Relaxed structures from a DFT study of GaP (F-43m) with Mg on 1.56% of the Ga sites (3.9×10²⁰ cm⁻³); periodic array of neutral dopants, at the undoped r2SCAN lattice

They can include metastable forms, forms that only their symmetry keeps from distorting, and reference structures, such as a clean host or a free molecule. Many lattices were held, and may come from another functional.

A doped cell (63 Ga, 1 Mg and 64 P atoms), relaxed in r2SCAN on the undoped crystal's lattice:
128
Lattice="0 10.904 10.904 10.904 0 10.904 10.904 10.904 0" pbc="T T T"
Mg 0 0 0
Ga 2.732 2.732 0.022
Ga 5.452 5.452 0.001
Ga 8.172 8.172 0.022
P 1.418 1.418 1.418
P 4.101 4.101 1.363
P 6.803 6.803 1.363
P 9.486 9.486 1.418
Ga 2.732 0.022 2.732
Ga 0.022 2.732 2.732
Ga 5.451 2.727 2.727
Ga 2.727 5.451 2.727
Ga 8.177 5.453 2.727
Ga 5.453 8.177 2.727
Ga 10.882 8.172 2.732
Ga 8.172 10.882 2.732
P 4.101 1.363 4.101
P 1.363 4.101 4.101
P 6.815 4.089 4.089
P 4.089 6.815 4.089
P 9.541 6.803 4.101
P 6.803 9.541 4.101
P 12.267 9.541 4.082
P 9.541 12.267 4.082
Ga 13.626 8.182 5.448
Ga 10.904 10.904 5.443
Ga 8.182 13.626 5.448
Ga 5.452 0.001 5.452
Ga 2.727 2.727 5.451
Ga 8.177 2.727 5.453
Ga 0.001 5.452 5.452
Ga 5.452 5.452 5.452
Ga 10.903 5.452 5.452
Ga 2.727 8.177 5.453
Ga 8.177 8.177 5.451
Ga 5.452 10.903 5.452
P 6.803 1.363 6.803
P 4.089 4.089 6.815
P 9.541 4.101 6.803
P 1.363 6.803 6.803
P 6.815 6.815 6.815
P 12.268 6.814 6.814
P 4.101 9.541 6.803
P 9.542 9.542 6.813
P 14.994 9.54 6.814
P 6.814 12.268 6.814
P 12.266 12.266 6.813
P 9.54 14.994 6.814
Ga 8.172 0.022 8.172
Ga 5.453 2.727 8.177
Ga 10.882 2.732 8.172
Ga 13.626 5.448 8.182
Ga 2.727 5.453 8.177
Ga 8.177 5.451 8.177
Ga 0.022 8.172 8.172
Ga 5.451 8.177 8.177
Ga 10.903 8.176 8.176
Ga 16.36 8.182 8.182
Ga 2.732 10.882 8.172
Ga 8.176 10.903 8.176
Ga 13.632 10.905 8.176
Ga 5.448 13.626 8.182
Ga 10.905 13.632 8.176
Ga 8.182 16.36 8.182
P 9.486 1.418 9.486
P 6.803 4.101 9.541
P 12.267 4.082 9.541
P 4.101 6.803 9.541
P 9.542 6.813 9.542
P 14.994 6.814 9.54
P 1.418 9.486 9.486
P 6.813 9.542 9.542
P 12.267 9.54 9.54
P 17.726 9.541 9.541
P 4.082 12.267 9.541
P 9.54 12.267 9.54
P 14.995 12.266 9.542
P 6.814 14.994 9.54
P 12.266 14.995 9.542
P 9.541 17.726 9.541
Ga 8.172 2.732 10.882
Ga 10.904 5.443 10.904
Ga 5.452 5.452 10.903
Ga 2.732 8.172 10.882
Ga 8.176 8.176 10.903
Ga 13.632 8.176 10.905
Ga 5.443 10.904 10.904
Ga 10.904 10.904 10.904
Ga 16.365 10.904 10.904
Ga 8.176 13.632 10.905
Ga 13.632 13.632 10.903
Ga 10.904 16.365 10.904
P 9.541 4.082 12.267
P 6.814 6.814 12.268
P 12.266 6.813 12.266
P 4.082 9.541 12.267
P 9.54 9.54 12.267
P 14.995 9.542 12.266
P 6.813 12.266 12.266
P 12.267 12.267 12.267
P 17.726 12.267 12.267
P 9.542 14.995 12.266
P 14.994 14.994 12.268
P 12.267 17.726 12.267
Ga 8.182 5.448 13.626
Ga 5.448 8.182 13.626
Ga 10.905 8.176 13.632
Ga 8.176 10.905 13.632
Ga 13.632 10.903 13.632
Ga 10.903 13.632 13.632
Ga 16.36 13.626 13.626
Ga 13.626 16.36 13.626
P 9.54 6.814 14.994
P 6.814 9.54 14.994
P 12.266 9.542 14.995
P 9.542 12.266 14.995
P 14.994 12.268 14.994
P 12.268 14.994 14.994
P 17.72 14.992 14.992
P 14.992 17.72 14.992
Ga 8.182 8.182 16.36
Ga 10.904 10.904 16.365
Ga 13.626 13.626 16.36
Ga 16.356 16.356 16.356
P 9.541 9.541 17.726
P 12.267 12.267 17.726
P 14.992 14.992 17.72
P 17.72 17.72 17.72
